We ran r2SCAN on Ba1 Ca1 Hf1 O6 Zr1 [I-4] and found that its volume per atom is 13.8 Å³ per atom.

When Cd1 O4 Sc2 [R3m] is calculated with PBEsol, the volume per atom is 13.3 Å³ per atom.

Measurements on CdS (F-43m) find a volume of 24.81 Å³/atom (diffraction). When rock-salt cadmium sulfide [Fm-3m] is calculated with PBE, the volume per atom is 20.8 Å³ per atom.

When cadmium hafnate [R32] is calculated with MACE-MPA-0 (machine-learned potential), the volume per atom is 13.5 Å³ per atom.

When InGaTe5 [I-4] is calculated with PBEsol, the volume per atom is 31.7 Å³ per atom.

Experiment gives KGaF4 (Pnma) a volume of 14.56 Å³/atom (diffraction). When potassium tetrafluorogallate [I-4m2] is calculated with PBEsol, the volume per atom is 15.9 Å³ per atom.

When Mg1 Se2 Sn1 [P4/mmm] is calculated with revTPSS, the volume per atom is 24.1 Å³ per atom.

When SnZn3Hf4O12 [Im-3] is calculated with SevenNet-l3i5 (machine-learned potential), the volume per atom is 12.2 Å³ per atom.

We ran PBEsol on Ni1 Pt1 Si2 [Pmn21] and found that its volume per atom is 13.4 Å³ per atom.

When Ga6AlInN8 [Cm] is calculated with GFN1-xTB (tight binding), the volume per atom is 13.3 Å³ per atom.

Measurements on PbTe (Fm-3m) find a volume of 33.61 Å³/atom (298 K, diffraction). We ran PET-MAD-S 1.6 (machine-learned potential) on rock-salt lead telluride and found that its volume per atom is 35.2 Å³ per atom.

When Cl3 Rb1 Tl1 [Fm-3m] is calculated with PET-OMat-S (machine-learned potential), the volume per atom is 35.6 Å³ per atom.